Compound, Space group, Case, Functional, Remark, Result, measured
monoclinic HfTi2CrN4, P2/m, +1.6% isotropic strain within the (001) plane, LDA, -, lattice parameter a 5.192 Å; b lattice parameter 3.065 Å; unit-cell edge length c 5.134 Å; density 8.281 g/cm³; mean nearest-neighbour distance 2.101 Å; shortest bond length from Cr to its first coordination sphere 2.112 Å, -
trigonal NiCoMo, P3m1, -, PBEsol, -, lattice parameter a 2.605 Å; unit-cell edge length c 6.200 Å; density 9.734 g/cm³; mean nearest-neighbour distance 2.505 Å, -
4H-Ag, -, input structure in space group P63/mmc, PBEsol, -, lattice parameter a 2.868 Å; unit-cell edge length c 9.355 Å; density 10.75 g/cm³; mean nearest-neighbour distance 2.866 Å; shortest interatomic distance involving Ag 2.866 Å, "a = 2.886, c = 10 Å (diffraction); Ag (phase not stated): density 10.5 g/cm³ (293 K, cubic)"
Ge3Hf3N8, P-6, +1% biaxial strain in the (0001) plane, PBEsol, -, lattice parameter a 8.600 Å; unit-cell edge length c 3.233 Å; density 6.939 g/cm³; mean nearest-neighbour distance 1.912 Å; shortest bond length from Hf to its first coordination sphere 2.010 Å; maximum distance from Hf to its first-shell neighbors 2.085 Å, -
monoclinic ordered Sn0.75Ge0.25O, Cm, -, rev-vdW-DF2, doubtful: the cell's symmetry or starting geometry may have kept it from a lower structure, lattice parameter a 5.023 Å; b lattice parameter 4.623 Å; unit-cell edge length c 11.83 Å; density 5.961 g/cm³; mean nearest-neighbour distance 2.082 Å; cell angle beta (conventional cell) 91.31 °, -
orthorhombic Ga3PAsSb, Imm2, -, PBEsol, -, lattice parameter a 4.060 Å; b lattice parameter 4.061 Å; unit-cell edge length c 17.18 Å; density 5.124 g/cm³; mean nearest-neighbour distance 2.455 Å, -
KNiTiO4, Pnma, -, PBE+U, -, lattice parameter a 9.426 Å; b lattice parameter 2.937 Å; unit-cell edge length c 12.88 Å, -
Pb3SnTi2O9, P4mm, -0.5% biaxial strain in the (001) plane, PBEsol, -, lattice parameter a 3.923 Å; unit-cell edge length c 12.61 Å; density 8.387 g/cm³; mean nearest-neighbour distance 2.043 Å; shortest bond length from O to its first coordination sphere 1.783 Å; maximum distance from O to its first-shell neighbors 2.280 Å, -
HfZrMoN3, P3m1, +1.2% biaxial strain in the (0001) plane, LDA, -, lattice parameter a 3.067 Å; unit-cell edge length c 16.07 Å; density 10.35 g/cm³; mean nearest-neighbour distance 2.192 Å; shortest bond length from Zr to its first coordination sphere 2.231 Å; maximum distance from Zr to its first-shell neighbors 2.300 Å, -
cubic LaAlO3, Pm-3m, at 9 GPa, LDA, -, lattice parameter a 3.698 Å; density 7.021 g/cm³; mean nearest-neighbour distance 2.002 Å; shortest bond length from La to its first coordination sphere 2.615 Å; maximum distance from La to its first-shell neighbors 2.615 Å; change in cell volume -3.646 %, "LaAlO3 (perovskite, Pm-3m) at ambient pressure: a = 3.778 Å; LaAlO3 (rhombohedral perovskite, R-3c) at ambient pressure: density 6.51 g/cm³"
SrAl2TiO6, I-42m, -, PBE, -, lattice parameter a 5.258 Å; unit-cell edge length c 7.337 Å; density 4.673 g/cm³; mean nearest-neighbour distance 1.971 Å, -
orthorhombic Cu2GeTe3, Imm2, -1% isotropic strain within the (100) plane, PBEsol, -, lattice parameter a 4.314 Å; b lattice parameter 12.44 Å; unit-cell edge length c 5.807 Å; density 6.210 g/cm³; mean nearest-neighbour distance 2.539 Å; shortest bond length from Ge to its first coordination sphere 2.608 Å, "Cu2GeTe3 (Imm2): a = 4.212 Å (X-ray powder diffraction, on the paper's own axes); unstrained Cu2GeTe3 (phase not stated): density 5.92 g/cm³"
trigonal In6PAs3Sb2, P3m1, -1.2% isotropic strain within the (0001) plane, PBE, -, lattice parameter a 4.387 Å; unit-cell edge length c 21.95 Å; density 5.393 g/cm³; mean nearest-neighbour distance 2.680 Å; shortest bond length from As to its first coordination sphere 2.673 Å; maximum distance from As to its first-shell neighbors 2.681 Å, -
trigonal Ta6CN2, P312, +1.2% [0001] uniaxial strain, LDA, -, lattice parameter a 5.255 Å; unit-cell edge length c 4.941 Å; density 15.82 g/cm³; mean nearest-neighbour distance 2.144 Å; shortest bond length from Ta to its first coordination sphere 2.143 Å; maximum distance from Ta to its first-shell neighbors 2.152 Å, -
Li2VSe2, Fmm2, -1% biaxial strain in the (001) plane, PBEsol, -, lattice parameter a 8.065 Å; b lattice parameter 8.338 Å; unit-cell edge length c 11.87 Å; density 3.709 g/cm³; mean nearest-neighbour distance 2.503 Å; shortest bond length from V to its first coordination sphere 2.478 Å, -
monoclinic ordered Zr0.5Ti0.5O2, Cm, -1.6% [010] uniaxial strain, PBEsol, -, lattice parameter a 12.88 Å; b lattice parameter 3.803 Å; unit-cell edge length c 6.806 Å; density 4.242 g/cm³; mean nearest-neighbour distance 1.907 Å; shortest bond length from O to its first coordination sphere 1.739 Å, "unstrained Zr0.5Ti0.5O2 (orthorhombic, Pbcn): density 5.06 g/cm³"
rhombohedral Ag3PtGd3, R-3, -, PBE+U, -, lattice parameter a 13.91 Å; unit-cell edge length c 5.953 Å, -
orthorhombic VPrP, Pnma, -, PBE, -, lattice parameter a 7.119 Å; b lattice parameter 3.796 Å; unit-cell edge length c 8.764 Å, -
tetragonal Fe2Zr9Sb4, P4/mbm, -, PBE, -, lattice parameter a 12.92 Å; unit-cell edge length c 3.839 Å, -
rhombohedral Ti2SrB2O7, R32, +1.5% [11-20] uniaxial strain, PBEsol, -, lattice parameter a 5.094 Å; unit-cell edge length c 24.83 Å; density 2.800 g/cm³; mean nearest-neighbour distance 1.585 Å; shortest bond length from Ti to its first coordination sphere 1.811 Å; maximum distance from Ti to its first-shell neighbors 1.951 Å, -
Na2SnO2, P212121, -, PBEsol, -, lattice parameter a 5.116 Å; b lattice parameter 6.623 Å; unit-cell edge length c 9.651 Å; density 3.995 g/cm³; mean nearest-neighbour distance 2.152 Å, -
tetragonal BaNa2NBr, P4/mmm, +3% isotropic strain within the (110) plane, PBEsol, -, lattice parameter a 4.830 Å; unit-cell edge length c 5.550 Å; density 3.559 g/cm³; mean nearest-neighbour distance 2.673 Å; shortest bond length from Ba to its first coordination sphere 2.775 Å; maximum distance from Ba to its first-shell neighbors 2.775 Å, -
orthorhombic GaFeMgO4, Ccc2, -, PBE+U, -, lattice parameter a 8.564 Å; b lattice parameter 16.27 Å; unit-cell edge length c 5.427 Å, -
tetragonal Ru2CaSrO6, P4/mmm, -, PBE, -, lattice parameter a 5.585 Å; unit-cell edge length c 3.942 Å; density 5.750 g/cm³; mean nearest-neighbour distance 2.134 Å, -